Formula  Symmetry  observed  Functional  Remark  Formation energy [eV/atom]
Ti5Si4  P4_12_12  formation enthalpy -707 kJ/mol (direct reaction calorimetry)  BEEF-vdW  doubtful: it includes the strain energy of another functional's geometry  -0.77